First-principles data

According to DFT-PBEsol, HfWO5 (space group Pmn21) has a theoretical energy gap of 0.92 eV. Experiment gives GaAs (F-43m) a band gap of 1.42 eV (296 K, photoluminescence peak). According to PBE0, gallium arsenide (GaAs) has a theoretical energy gap of 1.45 eV.